Calculated properties

Compound & Symmetry & Case & measured & Theory & V/N [Å3/atom] \\
\hline
CdHgSTe & R3m & -1% biaxial strain in the (0001) plane & - & Stillinger-Weber (force field) & 28.8 \\
SmAsSe & P4/nmm & -2.4% biaxial strain in the (001) plane & - & DFT (PBEsol) & 21.8 \\
Zr2Nb3Cr & R-3m & - & - & r2SCAN meta-GGA & 18.9 \\
zirconium cobalt silicide (ZrCoSi) & Pnma & -1.2% biaxial strain in the (010) plane & - & optPBE-vdW & 14.8 \\
barium erbium cobalt oxide (BaEr2CoO5) & Immm & - & volume 13.67 Å³/atom (diffraction) & DFT (PBEsol) & 13.1 \\
CsIF6 & R-3m & - & - & AM05 & 21.1 \\
CS2 & Pnma & - & - & r2SCAN+D3(BJ) & 26.0 \\
strontium ruthenium sulfide (Sr2RuS4) & I4/mmm & - & - & DFT (PBEsol) & 22.1 \\
Li2SiO3 & Cmc21 & +3.6% uniaxial strain along [010] & unstrained Li2SiO3 (Cmc21): volume 9.83 Å³/atom (298 K, diffraction) & rigid-ion Morse (force field) & 10.2 \\
sodium silver sulfide (NaAgS) & Cmme & - & - & SevenNet-0 (machine-learned potential) & 24.8 \\
sodium lithium niobium sulfide (NaLiNb2S4) & P-3m1 & - & - & DFT (PBEsol) & 16.4 \\
Fe-Pt compound FePt3 & I4/mmm & - & FePt3 (Pm-3m): volume 14.42 Å³/atom (diffraction) & EAM (force field) & 13.9 \\
C4H20Cl6Ir2O6 & P-1 & +1.5% uniaxial strain along [100] & - & rVV10 & 11.2 \\
Ni5Co2Sn & I4/mmm & at 10 GPa & - & r2SCAN meta-GGA & 11.1 \\
aluminum antimonide (AlSb) & Cm & - & AlSb (F-43m): volume 28.86 Å³/atom (diffraction) & r2SCAN-L & 25.6 \\
Zr2PtS3Se3 & R3 & - & - & DFT-LDA & 21.3 \\
ZrS & P4/nmm & -1.5% biaxial strain in the (110) plane & unstrained ZrS (P4/nmm): volume 19.88 Å³/atom (diffraction) & GFN1-xTB (tight binding) & 19.7 \\
Ti-Ru-Co-Al compound TiRuCoAl & Pmmm & - & - & DFT (PBEsol) & 12.8 \\
cobalt aluminum boride (Co3Al2B2) & Cmmm & - & - & DFT (PBEsol) & 9.6 \\
In3GaP3As & Pm & - & - & DFT (PBEsol) & 24.7 \\
hafnium tungsten silicide (HfWSi) & P-62m & - & - & r2SCAN meta-GGA & 16.4 \\
lithium tantalum fluoride (LiTaF6) & P42/mcm & - & - & r2SCAN0+SOC & 11.8 \\
Cd3Mg3S4Se2 & P3m1 & +3% biaxial strain in the (0001) plane & - & DFT (PBEsol) & 25.5 \\
calcium zinc oxide (Ca2ZnO3) & P-3m1 & - & - & PBEsol+D3(BJ) & 11.8 \\